compound  symmetry  system  method  remark  result  experimental value
hexagonal Be2InN2Cl  P-6m2, hexagonal  -  SevenNet-l3i5+D3(BJ) (machine-learned potential)  -  volume 10.9 Å³ per atom  -
rhombohedral Ge2Bi2Te5  R3m, rhombohedral  -  rev-vdW-DF2  doubtful: the gap is so narrow that the bands may be inverted  electron effective mass 0.19 electron masses  -
orthorhombic BaSrZr2O6  Pmm2, orthorhombic  at 3 GPa  GGA-PBEsol  doubtful  hole mass (harmonic mean over directions) 1.216 m_e  -
tetragonal ordered ZnS0.5Se0.5  P4/mmm, tetragonal  -  PW91  -  bulk modulus 77 GPa  -
α′-CoFe  -  -  RPBE  -  density of states within about 0.2 eV of the Fermi level 0.621 states/eV per atom; spin polarisation near the Fermi level -51.64 %; largest spin moment on one atom 2.882 μB  ordered moment = 3 μB (B2, for Fe, ordered alloy, approximate value, polarised neutron diffraction)
tetragonal ordered AlAs0.5P0.5  P-4m2, tetragonal  +3% uniaxial strain along [001], other dimensions held  DFT-LDA  -  lowest optical phonon at the zone centre (negative if imaginary) 121.0 cm⁻¹; mean electronic relative permittivity 9.073  -
tetragonal W2F5  P4/mmm, tetragonal  -  r²SCAN  doubtful: it includes the strain energy of another functional's geometry  formation energy -1.45 eV per atom  -
half-Heusler ScPtSb  -  -  SevenNet-l3i5 (machine-learned potential)  -  formation energy -1.19 eV per atom  -
cubic ordered Sn0.375Si0.625  P-43m, cubic  -  r²SCAN  -  bulk modulus 71 GPa  -
wurtzite-stannite CZTS  -  -  GGA-PBEsol  -  formation energy -0.49 eV per atom  Cu2ZnSnS4 (I-4): formation enthalpy = -467.6 kJ/mol
YScN2  Cm  -  GGA-PBEsol  -  energy relative to the C2/m order -4.917 meV/atom  -
trigonal ordered In0.5Ga0.5N  P3m1, trigonal  -1.5% biaxial strain in the (11-20) plane  PBE0  -  theoretical smallest direct gap 1.902 eV  In0.5Ga0.5N (alloy, wurtzite, P63mc): band gap = 1.75 eV (film, 295 K, optical absorption)
orthorhombic SbSeBr (antimony selenobromide)  Pnma, orthorhombic  -  r2SCAN+D3(BJ)  -  theoretical smallest direct gap 1.737 eV  -
SrCaTi2O6  P4/mmm  -  PW91  -  volume 12.0 Å³ per atom  -
tetragonal WGe2 (tungsten digermanide)  I4/mmm, tetragonal  +0.5% biaxial strain in the (100) plane  GGA-PBE  -  lowest optical phonon at the zone centre (negative if imaginary) 161.5 cm⁻¹  -
monoclinic ordered In0.75Ga0.25P  Cm, monoclinic  -  PET-OMat-S (machine-learned potential)  -  formation energy -0.26 eV per atom  -
tetragonal GeSi6C7  I-4m2, tetragonal  -  GFN1-xTB (tight binding)  -  hole mass (harmonic mean over directions) 0.699 m_e  -
rhombohedral Hg2AsF  R-3m, rhombohedral  at 10 GPa  r²SCAN  -  theoretical band gap 0.00 eV  -
monoclinic PtMoSe2Te2  Pm, monoclinic  -  vdW-DF-cx  -  density of states within about 0.2 eV of the Fermi level 0.698 states/eV per atom  -
PtNiGe2  P21/m  -0.75% biaxial strain in the (001) plane  optB88-vdW  -  density of states within about 0.2 eV of the Fermi level 0.388 states/eV per atom; energy relative to the unstrained cell 1.040 meV/atom; mean in-plane stress, positive in tension -1.275 GPa  -
tetragonal ordered Ge0.5Si0.5O2  I-4, tetragonal  -  MS2  -  electron effective mass 0.53 electron masses  -
monoclinic Cd4SSe2Te  Pm, monoclinic  +1.5% uniaxial strain along [010]  HSE06@PBE  -  theoretical smallest direct gap 1.013 eV  -
tetragonal Pb2ZrHfO6  P4mm, tetragonal  on the lattice of Pb2ZrTiO6  GGA-PBE  -  lowest optical phonon at the zone centre (negative if imaginary) 14.01 cm⁻¹; mean electronic relative permittivity 5.941; long-wavelength refractive index (mean over directions) 2.438; birefringence (extraordinary less ordinary index) -0.094  -
tetragonal Zr3Si  P4_2/n, tetragonal  -  r²SCAN  -  lattice constant a 11.03 Å; lattice constant c 5.444 Å; density 6.058 g/cm³; mean distance to the nearest neighbour 2.769 Å  a = 11.01, c = 5.45 Å (Ti3P type)